compound  space group  observed  functional  volume [Å³ per atom]
NiAs-type PtSn  P63/mmc, hexagonal  volume 19.81 Å³/atom (diffraction)  DFT-LDA  19.6